PrVO3 (Pm-3m): calculated and measured properties

Lattice constant a. Calculations give 3.804 Å with DFT (PBEsol). Measurements give 3.89 Å (diffraction).

Volume. Calculations give 12.24 Å³/atom with SevenNet-l3i5 (machine-learned potential) and 11.01 Å³/atom with DFT (PBEsol). In the lab it is 11.77 Å³/atom (diffraction).